TaSe2 (P63/mmc): theory against experiment

Lattice constant c
- expt.: 12.71 Å (powder X-ray diffraction)
- expt.: 12.8 Å (powder XRD)
- calculated, PBE+D3(BJ): 12.68 Å
- calculated, r2SCAN: 14.45 Å

Lattice constant a
- expt.: 3.42 Å (2H)
- expt.: 3.437 Å (powder XRD)
- calculated, PBE+D3(BJ): 3.423 Å
- calculated, r2SCAN: 3.508 Å

Plasma energy
- expt.: 0.746 eV (along c, from the spectral weight below 2,000 cm⁻¹, by infrared reflectivity, on a single crystal)
- calculated, PBEsol: 4.176 eV
- calculated, PBE+D3(BJ): 2.828 eV
- calculated, r2SCAN: 4.028 eV